a rhombohedral NaBiSSe(11-20) slab [R3m, #160] (6.1 Å slab) was studied in HSE06@PBE, where its electron affinity χ equals 3.75 eV. A P substitutional on Ge in trigonal GeSi4C [P3m1, #156] (sublattice concentration 1/4) was studied in DFT (r2SCAN), where its density of electronic states g(E) within roughly 0.4 eV on either side of the Fermi level equals 0.136 states/eV per atom. rock-salt ScP was studied in DFT (r2SCAN), where its density of electronic states g(E) within roughly 0.2 eV on either side of the Fermi level equals 0.103 states/eV per atom. The (100) surface of Pt2GeSi [Pmma] (4.9 Å film) was studied in DFT (PBEsol), where its work function equals 5.01 eV. Within HSEsol, a HP3-SiS2(1 1 0) slab (13.6 Å slab) is found to have a theoretical energy band gap of 3.41 eV. an orthorhombic KNaTe(0 0 1) slab [Pnma, #62] (18.7 Å slab) was studied in PBE+D4, where its electron affinity χ equals 1.81 eV. A W substitutional on Cr in C15 NbCr2 [Fd-3m, #227] (sublattice concentration 1/16) was studied in DFT (LDA) (remark: doubtful: it includes the strain energy of another functional's geometry), where its ΔE_sub equals 0.32 eV. Within DFT (LDA), cubic In3GaSb4 [P-43m, #215] is found to have an average volume per atom of 31.7 A^3/atom. Within DFT (PBEsol), a 2D form of HfZrTaSe6 is found to have a density of electronic states g(E) within roughly 0.4 eV on either side of the Fermi level of 0.327 states/eV per atom. rhombohedral CoSnO3 [R-3, #148] was studied in PBE+rVV10L (remark: doubtful: it includes the strain energy of another functional's geometry), where its formation enthalpy equals -1.25 eV/atom. Within SevenNet-0+D3(BJ) (machine-learned potential), 2H-SnS2 is found to have an average volume per atom of 22.7 A^3/atom. A 2D form of tetragonal CuI (layer count 5) was studied in r2SCAN+D3(BJ), where its conduction-band effective mass equals 0.24 m₀. an orthorhombic YCu2(1 0 0) slab [Imma, #74] (8.5 Å slab) was studied in DFT (PBEsol), where its work function equals 3.75 eV. a fcc Cu(1 1 0) slab (6.3 Å slab) was studied in DFT (PBEsol), where its average nearest-neighbour interatomic distance equals 2.460 Å, its film thickness (nucleus to nucleus) equals 4.903 Å and its shortest interatomic distance d_min equals 2.452 Å. Within HSE06@PBE, alpha-LiAlO2 [R-3m, #166] is found to have a theoretical energy band gap of 8.33 eV. A P substitutional on S (next to 3 Bi) in monoclinic BiSb3S2Te4 [Cm, #8] (sublattice concentration 1/6) was studied in PBE+D3(BJ), where its ΔE_sub equals 1.49 eV. A 2D form of rucklidgeite (PbBi2Te4) (1 monolayer) was studied in LAK, where its ionization potential (IP) equals 5.44 eV. monoclinic In2Al2SbPAs2 [Pm, #6] was studied in LAK (remark: doubtful: it includes the strain energy of another functional's geometry), where its formation enthalpy equals -0.43 eV/atom. Within DFT (PBE), the (001) surface of monoclinic ZrO2 [P21/c] (5.2 Å film) is found to have an ionization potential (IP) of 7.21 eV. MoB2 [P63/mmc] was studied in DFT (PBEsol), where its bulk modulus K equals 299 GPa. Measurements on MoB2 (R-3m) find a bulk modulus of 299 GPa (powder, synchrotron XRD in a diamond anvil cell). monoclinic Sc2TaNbO8 [C2, #5] was studied in DFT (PBE), where its average nearest-neighbor distance around Sc (CN = 8) equals 2.263 Å. Within revPBE+D3(BJ), a trigonal Cd2SSe(11-20) slab [P3m1, #156] (8.6 Å slab) (remark: doubtful: it includes the strain energy of another functional's geometry) is found to have a surface formation energy of 0.49 J m-2. Within DFT (PBEsol), a trigonal Ni2In3(10-10) slab [P-3m1, #164] (7.5 Å slab) is found to have a work function of 4.38 eV. The (001) surface of GeSiO4 [P-421m] (11.1 Å film) was studied in DFT (LDA), where its average nearest-neighbour interatomic distance equals 1.785 Å, its film thickness (nucleus to nucleus) equals 9.884 Å and its shortest interatomic distance d_min equals 1.738 Å. orthorhombic Si2CO6 [C222, #21] was studied in MACE-MPA-0 (machine-learned potential), where its formation enthalpy equals -2.22 eV/atom. rhombohedral Ag3Au2CuSn6 [R-3, #148] was studied in DFT (r2SCAN), where its mass per unit volume equals 9.205 g/cm³, its average nearest-neighbour interatomic distance equals 2.736 Å, its a equals 7.481 Å, its unit cell dimension c equals 16.68 Å, its average nearest-neighbor distance around Au (CN = 8) equals 2.814 Å and its average nearest-neighbor distance around Ag (CN = 8) equals 2.895 Å. Within WC, B2 CoAl [Pm-3m] (remark: doubtful) is found to have a density of electronic states g(E) within roughly 0.4 eV on either side of the Fermi level of 0.436 states/eV per atom. Within DFT (LDA), a C49 TiSi2(0 0 1) slab [Cmcm, #63] (7.1 Å slab) is found to have a density of electronic states g(E) within roughly 0.2 eV on either side of the Fermi level of 0.450 states/eV per atom. Within DFT (r2SCAN), an orthorhombic CaBi2(0 0 1) slab [Cmcm, #63] (6.8 Å slab) (remark: doubtful) is found to have a density of electronic states g(E) within roughly 0.2 eV on either side of the Fermi level of 0.929 states/eV per atom. Within DFT (r2SCAN), tetragonal MgZn2As2P4 [P-42m, #111] is found to have a theoretical energy band gap of 0.00 eV. Within DFT (PBEsol), BaSrZrSnO6 [Pmmm] (remark: doubtful: the cell and its end members may not have kept one structure) is found to have an excess enthalpy over a mechanical mixture of P4/mmm Ba2ZrSnO6 and P4/mmm Sr2ZrSnO6 of 0.948 meV atom⁻¹. tetragonal Ba2TaZrO6 [P4/mmm, #123] was studied in DFT (LDA), where its density of electronic states g(E) within roughly 0.4 eV on either side of the Fermi level equals 0.181 states/eV per atom.